ScRhSi (Pnma) | r2SCAN+rVV10 | net magnetic moment μ: 0.00 μ_B/atom
Mg4HfTa7N12 (P-31m) | DFT (r2SCAN) | bulk modulus B$_0$: 287 GPa
Ba$_{24}$CrZr$_5$O$_{36}$ (barium chromium zirconium oxide) (P$\bar{1}$) | DFT (r2SCAN) | bulk modulus B$_0$: 83 GPa
Cu$_2$NiO$_3$ (copper nickel oxide) (Pmmn), (001)-oriented surface, slab: large | the study of adsorption in HSE06+D4 (starting from r2SCAN's structures) | ΔE$_{ads}$ of H (HSE06-D4): -0.018 eV
In$_2$GeS (I$\bar{4}$2d) | r2SCAN+rVV10 | cell volume per atom: 27.4 Å3/atom
KCuZrS$_3$ (potassium copper zirconium sulfide) (Cmcm) | hybrid DFT (HSE06) | theoretical minimum direct band gap: 1.52 eV | theoretical E$_g$ (with SOC): 1.48 eV [experiment: band gap 1.4 eV (powder, diffuse reflectance), optical gap 1.4 eV (at an unstated temperature, by diffuse reflectance, on a powder)]
VSe5 (P-1) | r2SCAN+rVV10 (remark: the magnetic order is undecided) | net magnetic moment μ: 0.00 μ_B/atom
Pt$_3$S$_4$ (platinum sulfide) (R$\bar{3}$m) | r2SCAN+rVV10 | shear modulus: 41 GPa | elastic modulus (E): 102 GPa